CaSiO3 [P21/c] was studied in hybrid DFT (HSE06), where its calculated band gap equals 6.74 eV.
Within HSE06 with spin-orbit coupling where it matters, at 300 K, AgAsO3 [R-3] is found to have a density-of-states mass of the electrons in HSE06 of 0.30 mₑ.
Tl4Pt4O13 [F-43m] (no spin) was studied in DFT (r2SCAN), where its volume equals 12.6 Å³/atom.
TaV15Si8O56 [R3] was studied in hybrid DFT (HSE06), where its calculated band gap with spin-orbit coupling equals 3.92 eV.
Within DFT (r2SCAN), RuHfGe [P-62m, #189] is found to have a shear modulus of 102 GPa and a Young's modulus of 261 GPa.
BeHg2Te3 [Cc, #9] was studied in a search for surface states (r²SCAN) (remark: may differ on a face or cut of like energy), where its calculated part of the gap that surface states fill equals 0.00 eV, its calculated reach of filled surface states into the gap equals 0.00 eV and its calculated reach of empty surface states into the gap equals 0.00 eV.
Within DFT (r2SCAN), the (120) surface of Nb3C [Pmmn] is found to have a work function of 4.11 eV.
The point defect Cu_i in ordered Ge0.25Si0.75 [P-4m2, #115] was studied in the study of a defect (r²SCAN, against HSE06's band edges), where its defect's formation energy in mid-gap, under the growth that favours it equals 1.60 eV and its interstitial's formation energy in mid-gap, from its element equals 1.50 eV.
Within DFT (r2SCAN), As as a dilute alloying solute in TiAlN2 [R-3m, #166] is found to have a heat of solution of As of 4.05 eV, a heat of solution of As at saturation of 4.05 eV and a change of volume by one atom of As of 5.8 Å³.
In experiments on the (110) surface of GaP (F-43m), the surface energy is 1.9 J/m² (zinc-blende, (110) face). The (110) surface of zinc-blende GaP [F-43m, #216] was studied in r²SCAN+rVV10, where its surface energy equals 1.06 J/m2.
The (105) surface of AlRe2 [I4/mmm, #139] was studied in RPBE, where its surface energy equals 2.67 J/m2.
V8Zn16Bi7LuO48 [P1, #1] was studied in HSEsol, where its formation energy equals -1.91 eV/atom.
GaSb3O6 [Cmc2_1, #36] was studied in hybrid DFT (HSE06), where its calculated band gap equals 4.14 eV.
Within DFT (r2SCAN), GaZnAg [F-43m, #216] is found to have a formation energy of 0.11 eV/atom.
Within DFT (r2SCAN), CuHf3N [Cmcm, #63] is found to have a formation energy of -0.95 eV/atom.
Within r²SCAN+rVV10, MgCa4O5 [I4, #79] is found to have a magnetic moment of 0.00 μB/atom.
Within r²SCAN+rVV10, Bi3TlCs4 [Pmm2, #25] is found to have a density of 5.65 g/cm³, an energy above competing phases of 40 meV/atom, a cohesive energy of 2.10 eV/atom and a states at Fermi level of 0.22 per eV per atom.
MgLa2BaO5 [Immm, #71] was studied in DFT (r2SCAN), where its elongation of the equilibrium shape equals 1.23, its flatness of the equilibrium shape equals 1.003, its share of the equilibrium shape on its main form of face equals 28 %, its mean surface energy of the equilibrium shape equals 0.93 J/m², its formation energy of a 5 nm particle equals -3.193 eV per atom and its sphericity of the equilibrium shape equals 0.92.
In experiments on HgKBr3 (phase not stated), the formation enthalpy is -550.2 kJ/mol. Within r²SCAN+rVV10, HgKBr3 [C2/c, #15] is found to have a formation energy of -1.09 eV/atom.
Within RPBE, the (001) surface of TcFe4 [Fmmm] is found to have an adsorption energy of O by RPBE of -0.74 eV, an adsorption energy of C by RPBE of 1.22 eV and an adsorption energy of C less that of O by RPBE of 1.965 eV.
Within DFT (r2SCAN), Pd6TaMg [P4/mmm, #123] is found to have a bulk modulus of 173 GPa.
AuBiO2 [C2/c, #15] was studied in DFT (r2SCAN), where its calculated least direct gap equals 1.80 eV.
Experiment gives MoLiS2 (P-1) a volume of 15.02 Å³/atom (diffraction). MoLiS2 [P-1, #2] was studied in r²SCAN+rVV10, where its volume equals 15.2 Å³/atom.
Within DFT (r2SCAN), AlCu2Ca [R-3m, #166] is found to have a shear modulus of 33 GPa and a Young's modulus of 86 GPa.